Q: What does SevenNet-l3i5 (machine-learned potential) give for SrZrTeO6 (space group P312)?
A: The bulk modulus B is 84 GPa.

Task: estimate the MACE-MPA-0 (machine-learned potential) result for Fe3Co2Pd (space group P-3m1).
Answer: bulk modulus B 190 GPa

Q: What does hybrid DFT (HSE06) give for GeHfO3 (space group R3m)?
A: The bulk modulus B is 134 GPa.

Task: estimate the DFT (PBEsol) result for Pt3Cu2 (space group R-3m).
Answer: bulk modulus B 242 GPa

Q: What does MACE-MPA-0 (machine-learned potential) give for HfZrCuAuSn4 (space group Pmm2)?
A: The bulk modulus B is 105 GPa.

Task: estimate the DFT (PBEsol) result for Sc6UO12 (space group R-3).
Answer: bulk modulus B 166 GPa

Q: What does PET-OMat-S (machine-learned potential) give for Ca2Ni4AgAs3 (space group P-4m2)?
A: The bulk modulus B is 98 GPa.

Task: estimate the DFT (r2SCAN) result for Ba5Sn (space group P4/mmm).
Answer: bulk modulus B 11 GPa

Q: What does hybrid DFT (HSE06) give for BeCu2I4 (space group I-42m)?
A: The bulk modulus B is 22 GPa.

Q: What does PET-OMat-S (machine-learned potential) give for Pb4MnSe4Te (space group I-4)?
A: The bulk modulus B is 32 GPa.

Q: What does PET-OMat-S (machine-learned potential) give for Zr3Pd2Si4 (space group C2/m)?
A: The bulk modulus B is 150 GPa.

Task: estimate the PET-OMat-S (machine-learned potential) result for Ti4CoHg3 (space group P4/mmm) (remark: doubtful: it relaxed to a cell whose proportions differ from the given one's by over 8%).
Answer: bulk modulus B 110 GPa

Task: estimate the MACE-MPA-0 (machine-learned potential) result for Co4RuNi (space group P-6m2).
Answer: bulk modulus B 209 GPa

Task: estimate the SevenNet-l3i5 (machine-learned potential) result for Sc2AsSb (space group Fd-3m).
Answer: bulk modulus B 70 GPa

Task: estimate the hybrid DFT (HSE06) result for WRh3 (space group P63/mmc).
Answer: bulk modulus B 329 GPa

Task: estimate the MACE-MPA-0 (machine-learned potential) result for BaLiBi (space group P63/mmc).
Answer: bulk modulus B 26 GPa

Task: estimate the DFT (r2SCAN) result for NiAl7 (space group I4/mmm).
Answer: bulk modulus B 108 GPa

Task: estimate the DFT (r2SCAN) result for Ba2SrSb2 (space group P-3m1).
Answer: bulk modulus B 28 GPa

Task: estimate the SevenNet-0 (machine-learned potential) result for Co4PtNi (space group Pmm2).
Answer: bulk modulus B 246 GPa

Q: What does r2SCAN+D3(BJ) give for Hf2NbSnS8 (space group P2/m)?
A: The bulk modulus B is 39 GPa.

Task: estimate the PET-MAD-S 1.6 (machine-learned potential) result for ScZr4In (space group Cmmm).
Answer: bulk modulus B 73 GPa

Task: estimate the PET-OMat-S (machine-learned potential) result for TiMoPbC (space group P63mc).
Answer: bulk modulus B 123 GPa

Task: estimate the PET-OMat-S (machine-learned potential) result for VPdPt (space group Fddd).
Answer: bulk modulus B 207 GPa

Q: What does DFT (r2SCAN) give for Co5CuIn6 (space group Cmmm) (remark: doubtful)?
A: The bulk modulus B is 119 GPa.

Q: What does DFT (r2SCAN) give for KHF2 (space group C2/m) (on the lattice of TlHF2)?
A: The bulk modulus B is 12 GPa.
As measured, unstrained KHF2 (I4/mcm) has a bulk modulus of 25.1 GPa (powder).

Task: estimate the DFT (PBEsol) result for TiCo4Ni (space group F-43m).
Answer: bulk modulus B 200 GPa

Task: estimate the SevenNet-0 (machine-learned potential) result for ordered MgZr0.5Ti0.5N2 (space group P2/m).
Answer: bulk modulus B 201 GPa

Q: What does DFT (PBEsol) give for tetragonal TlInSe2 (space group I4/mcm)?
A: The bulk modulus B is 30 GPa.

Q: What does DFT (PBEsol) give for Sc5Zn4Al (space group P4/mmm)?
A: The bulk modulus B is 83 GPa.

Task: estimate the MACE-MPA-0 (machine-learned potential) result for AgCd2GaO4 (space group Ama2).
Answer: bulk modulus B 93 GPa

Task: estimate the DFT (PBEsol) result for MgPb3Sn2Se6 (space group P3m1).
Answer: bulk modulus B 56 GPa

Q: What does MACE-MPA-0+D3(BJ) (machine-learned potential) give for BaBi2ZrO6 (space group R3)?
A: The bulk modulus B is 97 GPa.